DFT results

| Crystal | Symmetry | Case | experiment | Theory | Remark | Result |
|---|---|---|---|---|---|---|
| ordered ZrSe1.5S0.5 | - | 2D sheet, under an in-plane biaxial strain of +3% | - | MACE-MPA-0 (machine-learned potential) | - | E(ε) − E(0) 16.67 meV per atom; avg. in-plane σ2D (tension > 0) 2.023 N/m |
| Pb2AlTaO6 (lead aluminum tantalum oxide) | P4/mmm | -0.5% (001) biaxial strain | - | GGA-PBE | - | lattice parameter a 3.967 angstrom; lattice parameter c 7.941 angstrom; density 9.547 g cm⁻³; mean nearest-neighbour distance 2.105 angstrom; distance from lead to the closest atom in its first coordination shell 2.622 angstrom; maximum first-shell bond length around lead 3.004 angstrom |
| AsPSiZn | P3m1 | - | - | PET-OMAD-S (machine-learned potential) | - | lowest zone-center optical phonon frequency (negative if imaginary) 73.28 1/cm |
| 2H-tungsten ditelluride | - | -1.5% (0001) biaxial strain | - | rev-vdW-DF2 | - | hole conductivity effective mass (directional harmonic mean) 0.483 m_0; E(ε) − E(0) 5.881 meV per atom; average in-plane normal stress (+ tensile, − compressive) -2.465 GPa |
| Al3P2As | C2221 | - | - | GGA-PBE | doubtful: it includes the strain energy of another functional's geometry | formation energy -0.58 eV/atom |
| SnReS4 (tin rhenium sulfide) | P2/m | - | - | rVV10 | - | average DOS within approximately ±0.2 eV of the Fermi level 0.616 states/eV per atom |
| α-magnesium hydride | P42/mnm | under 4 GPa pressure | - | vdW-DF-C09 | - | average electron effective mass 0.50 m_0 |
| TiSiO4 (titanium orthosilicate) | F-43m | - | - | GGA-PBE | - | volume 20.9 A^3/atom |
| fluorite-type chromium dihydride | - | - | - | MACE-MPA-0 (machine-learned potential) | not the ground state | formation energy -0.02 eV/atom |
| MgZnO2 | P3m1 | -3% biaxial strain in the (0001) plane | - | GGA-PBE | - | average electron effective mass 0.28 m_0 |
| Ge2RuSi2Zr | C2 | - | - | r2SCAN+rVV10 | - | formation energy -0.25 eV/atom |
| YAlO3 | R3m | - | YAlO3 (perovskite, Pnma): formation enthalpy -1813.4 kJ/mol (298 K) | rSCAN | - | formation energy -3.24 eV/atom |
| ordered Ga0.5Al0.5P | P3m1 | ordered P3m1 structure with 12% unlike-atom pairs | - | GGA-PBE | - | volume 20.9 A^3/atom |
| ZrTiC2 | P4/mmm | - | - | r2SCAN+SOC | - | calculated Eg 0.00 eV |
| Ga2AlAs3 (gallium aluminum arsenide) | I-4m2 | uniaxial strain ε = +2% along [110] | - | TPSS | - | E(ε) − E(0) 2.154 meV per atom; uniaxial stress σ (positive in tension) 1.565 GPa |
| CdI2-type hafnium diselenide | - | uniaxial strain ε = +0.8% along [11-20] | unstrained HfSe2 (1T, P-3m1): smallest direct gap 2.02 eV (reflectivity) | DFT-LDA | doubtful: the gap is so narrow that the bands may be crossed or inverted | calculated Eg^dir 1.153 eV |